First-principles data

Nb (space group Im-3m) by r2SCAN => V/N 18.0 Å³/atom [experimental value: volume 17.98 Å³/atom (diffraction)]